First-principles data

## RhPd₄Ni₄ [I4/mmm], (100) face, 7.9 Å film
HSE12 results
calculated E_gap: 0.00 eV

## Zr₆Al₂P [P-62m], (10-10) face, 13.0 Å film
HSE06 results
calculated E_gap: 0.00 eV

## HfPdCu, slab model of the (110) surface, about 7 Å thick
LDA results
calculated E_gap: 0.00 eV

## Cu₃PS₂Se₂ [Fmm2]
HSE06 results
calculated E_gap: 1.44 eV

## AlGaGe₄Sb₂ [I-4]
LDA results
calculated E_gap: 0.00 eV

## MgCd₂S₃ [Cmc2₁], (100) face, 18.4 Å film
WC results
calculated E_gap: 2.13 eV

## BaCaSi [Pnma], (010) face, 10.0 Å film
PBEsol results
calculated E_gap: 0.39 eV

## Ba₂CaWO₆ (barium calcium tungstate) [Fm-3m]
HSE06 results
calculated E_gap: 4.32 eV
experimental value: Ba2CaWO6 (I4/m): band gap 3.6 eV (powder, diffuse reflectance)

## Zr₃Ti₃Sn₂Pb [P-62m]
LAK results
calculated E_gap: 0.00 eV

## BaMg2AgSi [I4mm], (100) surface, 6.8 Å film
HSE06 results
calculated E_gap: 0.00 eV

## Ba₂CuGe₂O₇ [P-42₁m], (100) face, 4.2 Å film
PBEsol+DMFT results
calculated E_gap: 3.99 eV

## Ni₂AuSn₂ [P3m1]
r²SCAN results
calculated E_gap: 0.00 eV